r²SCAN+SOC run on orthorhombic ZrSi₂ in Cmcm, no. 63 finished: cell volume per atom = 16.7 A^3/atom [observed: volume 16.79 Å³/atom (diffraction)]
optPBE-vdW run on orthorhombic ZrSe₅ in Cmcm, no. 63, uniaxial ε_[001] = -2.4%, ε_⊥ = 0 finished: E_strain = 3.831 meV per atom, applied uniaxial stress (σ > 0 for tension) = -1.846 GPa
DFT (r2SCAN) run on SrBaCu2As2 in P-3m1 finished: frequency of the lowest Γ-point optical mode (negative values denote imaginary frequencies) = 77.77 cm^-1
DFT (LDA) run on Rb2MnF4 in I4/mmm (remark: not the ground state) finished: net magnetization = 0.71 Bohr magnetons per atom
DFT (r2SCAN) run on orthorhombic Lu₂BaO₄ in Cmcm, no. 63 finished: frequency of the lowest Γ-point optical mode (negative values denote imaginary frequencies) = 47.04 cm^-1, direction-averaged lattice contribution to the thermal conductivity at 300 K = 7.566 W/m-K, κ_l,avg (300 K, no isotope scattering) = 7.585 W/m-K
rVV10 run on tetragonal SnV in I4/mmm, no. 139 finished: electronic DOS in a window of about ±0.4 eV centered on the Fermi energy = 0.770 states/eV per atom
r²SCAN+SOC run on trigonal ZrCu₂P₂ in P3̄m1, no. 164, uniaxial [0001] strain of +4.5% finished: electronic DOS in a window of about ±0.2 eV centered on the Fermi energy = 0.156 states/eV per atom, E_strain = 18.22 meV per atom, applied uniaxial stress (σ > 0 for tension) = 8.255 GPa
PBEsol on HSE06 bands + spin-orbit coupling run on tetragonal Zr₂N₂O in I4/mmm, no. 139, biaxially strained by -0.8% in the (001) plane finished: directionally averaged electron mobility at 300 K = 189.9 cm2/V·s, directionally averaged electron mobility in the plane of the applied strain at T = 300 K = 283.9 cm2/V·s, 300 K electron mobility, perpendicular to the plane of strain = 1.938 cm2/V·s, 300 K hole mobility μ_p, avg. over crystal directions = 71.37 cm2/V·s, average hole mobility in the strained plane at 300 K = 106.3 cm2/V·s, mobility of holes along the normal to the strained plane at T = 300 K = 1.413 cm2/V·s